DFT results

formula, symmetry, case, experimental value, theory, result
CuS₃Ta, Pnma, +1% (001) biaxial strain, "CuS3Ta (Pnma): optical gap = 1.0 eV (roughly, at an unstated temperature, by diffuse reflectance, on a powder)", r²SCAN0, calculated bandgap energy 2.0 eV
IrNiSi₂, Pmn2₁, -1.5% (001) biaxial strain, -, DFT-PBE, volume per atom 13 A^3/atom